Simulation summary

Pb2HfTiO6 in P4/mmm / DFT (PBE) / V/N 13.5 Å³/atom
Hf2CS2 in I4/mmm / DFT-LDA / V/N 19.4 Å³/atom
In3GaAlP5 in Cm / SevenNet-l3i5 (machine-learned potential) / V/N 24.1 Å³/atom
CdHgTe2 in P3m1, at a pressure of 2 GPa / DFT (PBEsol) / V/N 32.8 Å³/atom
Na4TeO5 in P-1 / MACE-MPA-0 (machine-learned potential) / V/N 13.0 Å³/atom [expt.: volume = 11.88 Å³/atom (diffraction)]
K2Ca2AsBi in P4mm / DFT (PBEsol) / V/N 36.1 Å³/atom
γ-indium monoselenide in R3m, -2% strain applied along the [11-20] axis / PBE+D3(BJ) / V/N 29.0 Å³/atom
Ge3C in C2/m, (010)-plane biaxial strain: +1% / SevenNet-0 (machine-learned potential) / V/N 17.6 Å³/atom
CdZn3Se4 in Pmm2, (100)-plane biaxial strain: +3.6% / SevenNet-0 (machine-learned potential) / V/N 26.1 Å³/atom
BaPbZr2O6 in Amm2 / MACE-MPA-0+D3(BJ) (machine-learned potential) / V/N 15.1 Å³/atom
Ga6BAs3Sb4 in R3m / DFT (PBE) / V/N 25.7 Å³/atom
α-quartz silica, (0001)-plane biaxial strain: -2% / PET-OMat-S+D3(BJ) (machine-learned potential) / V/N 12.2 Å³/atom [expt.: unstrained SiO2 (P3221): volume = 13.03 Å³/atom (diffraction)]
MoReS4 in Pm, +0.5% strain applied along the [100] axis / PBE+D3(BJ) / V/N 17.1 Å³/atom
double perovskite cesium sodium scandium chloride in Fm-3m / DFT (r2SCAN) / V/N 28.9 Å³/atom
FeCo2Sn3 in Cmmm, -1% strain applied along the [100] axis / DFT (PBEsol) / V/N 16.5 Å³/atom
CoCuIn3 in P3m1 / MACE-MPA-0 (machine-learned potential) / V/N 18.6 Å³/atom
ZrTiSi4 in C2/m / PET-MAD-S 1.6 (machine-learned potential) / V/N 15.5 Å³/atom
double perovskite Cs2InSbBr6 / PET-OMat-S (machine-learned potential) / V/N 41.6 Å³/atom
SnGe2SiO8 in C2/m, +0.5% strain applied along the [001] axis / MACE-MPA-0 (machine-learned potential) / V/N 9.9 Å³/atom
AuInSSe in R3m, at 6 GPa / DFT (PBE) / V/N 20.0 Å³/atom
AlGaP2 in P3m1 / GFN1-xTB (tight binding) / V/N 21.9 Å³/atom
Ti3Pb in P63/mmc / DFT (PBE) / V/N 18.9 Å³/atom
Hf5ZrN6 in P2/m / PET-OMat-S (machine-learned potential) / V/N 11.7 Å³/atom
SiSn in P63mc / GFN1-xTB (tight binding) / V/N 27.5 Å³/atom